InTe2 (C2/m) by r2SCAN+rVV10 => magnetization M 0.00 Bohr magnetons per atom
Ba2NiPdO5 (Cmmm) by r2SCAN+U => formation energy per atom -1.75 eV per atom
orthorhombic AlIn₄Fe₆MnO₁₈ (Amm2) by r2SCAN+U+rVV10 => stabilization energy of the most stable spin configuration found, collinear or not, relative to the trial's own configuration 1.3 meV per magnetic atom, frozen-geometry noncollinear (NCL) energy gain 0.7 meV per magnetic atom, noncollinear stabilization energy relative to the most stable collinear configuration 0.0 meV per magnetic atom, energy gain of noncoplanar order over the lowest coplanar or collinear state 0.0 meV per magnetic atom, energy gain of the most stable spin configuration, collinear or otherwise, over ferromagnetic alignment 164 meV per magnetic atom, net magnetization after relaxing the spin orientations 0.00 T
LiTi3Te6 (P-3m1) by r2SCAN+rVV10 => V/N 25.8 Å3/atom
tetragonal CoFeMn (I4mm) by r2SCAN meta-GGA => formation energy per atom -0.07 eV per atom
tetragonal Mo₂Ta₂C₃ (I4/mmm) by r2SCAN meta-GGA => ρ 11.82 g/cm3, energy of cohesion 7.56 eV per atom, N(EF) 0.338 per eV per atom
orthorhombic CuBaLi₃Te₃ (Pmm2), (011) facet by r2SCAN+rVV10 => γ_surf 0.47 J m⁻²
tetragonal CrCl₂ (I4₁/a) by r2SCAN+rVV10 => ρ 3.00 g/cm3, ΔE vs. competing phases 16 meV atom⁻¹, energy of cohesion 3.56 eV per atom [measured: CrCl2 (Pnnm): density 2.88 g/cm³ (298 K), cohesive energy 3.58 eV per atom (heats of formation)]
triclinic ordered In₂.₅Al₀.₅O₂ (P-1) by r2SCAN meta-GGA => V/N 16.6 Å3/atom
orthorhombic MoFe₃O₆ (Pna2₁) by r2SCAN+U => modulus of rigidity (G) 57 GPa, E-modulus 154 GPa
LiMn2Si (Fm-3m) by r2SCAN meta-GGA => formation energy per atom -0.22 eV per atom
rhombohedral Mo₂MgO₇ (R-3) by r2SCAN meta-GGA => formation energy per atom -2.31 eV per atom
tetragonal Sc₂Fe₂Sr₃As₂O₅ (I4/mmm) by r2SCAN meta-GGA => magnetization M 0.00 Bohr magnetons per atom
rhombohedral HgRb₂P (R-3m), (0001) facet by r2SCAN+rVV10 => γ_surf 0.20 J m⁻²
tetragonal Pt₄Ni₃ (I4/mmm) by r2SCAN meta-GGA => bulk modulus B 243 GPa
monoclinic LuSbO₄ (P2/c) by r2SCAN meta-GGA => clamped-ion permittivity ε∞ computed with the r2SCAN functional 3.99
orthorhombic Tc₂ThO₆ (Pnma) by r2SCAN meta-GGA => V/N 12.4 Å3/atom
Ga3TiO6 (P-1) by r2SCAN+U+rVV10 => maximum magnetic moment on an individual atom 0.69 μB, magnetisation μ0M 0.00 T, min(E_non-FM) − EFM -4 meV per magnetic atom
tetragonal Ga₂SrSe₄ (I422) by r2SCAN+rVV10 => magnetization M 0.00 Bohr magnetons per atom
tetragonal Mn₁₁Si₉N₂₀ (I-4) by r2SCAN meta-GGA => modulus of rigidity (G) 90 GPa, E-modulus 234 GPa
rhombohedral AlMn₃Ta₂ (R-3m), (11-20) facet by r2SCAN meta-GGA => γ_surf 2.52 J m⁻²
V2O5 (P21/m) by r2SCAN+U+rVV10 => calculated Eg (direct) 1.73 eV [measured: V2O5 (Pmmn): smallest direct gap 2.3 eV (powder, diffuse reflectance)]
Zn2OSe (P21) by r2SCAN+rVV10 => ρ 5.49 g/cm3, ΔE vs. competing phases 49 meV atom⁻¹, energy of cohesion 3.43 eV per atom
monoclinic IrPdLa₂O₆ (P2₁/m) by r2SCAN meta-GGA => ρ 8.30 g/cm3, energy of cohesion 5.86 eV per atom
orthorhombic OsCr₃O₆F₂ (P2₁2₁2) by r2SCAN+rVV10 => ρ 6.55 g/cm3, ΔE vs. competing phases 47 meV atom⁻¹, energy of cohesion 5.43 eV per atom
rhombohedral Y₃CaH₆ (R-3m) by r2SCAN meta-GGA => magnetization M 0.00 Bohr magnetons per atom
rhombohedral WMnN₂ (R3m) by r2SCAN meta-GGA => stabilization energy of the most stable spin configuration found, collinear or not, relative to the trial's own configuration 9.3 meV per magnetic atom, frozen-geometry noncollinear (NCL) energy gain 30.9 meV per magnetic atom, angle between the nearest non-collinear spins 120 degrees, noncollinear stabilization energy relative to the most stable collinear configuration 9.3 meV per magnetic atom, energy gain of noncoplanar order over the lowest coplanar or collinear state 0.0 meV per magnetic atom, energy gain of the most stable spin configuration, collinear or otherwise, over ferromagnetic alignment 366 meV per magnetic atom
orthorhombic VRhInO₆ (Pmmn) by r2SCAN meta-GGA => formation energy per atom -1.79 eV per atom
orthorhombic Co₂MgY (Pmma) by r2SCAN meta-GGA => maximum magnetic moment on an individual atom 1.88 μB, magnetisation μ0M 0.51 T, abs((N_↑ − N_↓)/(N_↑ + N_↓)) at EF 21 %, min(E_non-FM) − EFM 6 meV per magnetic atom
Pd2SnBi2 (Cmc21) by r2SCAN+rVV10 => calculated energy band gap 0.00 eV
monoclinic MnPr₂TlTe₅ (C2/m) by r2SCAN meta-GGA => ρ 6.05 g/cm3, ΔE vs. competing phases 56 meV atom⁻¹
monoclinic CmPS₃ (P2₁/m) by r2SCAN meta-GGA (remark: the magnetic order is undecided) => maximum magnetic moment on an individual atom 6.77 μB, magnetisation μ0M 0.79 T, min(E_non-FM) − EFM 0.0 meV per magnetic atom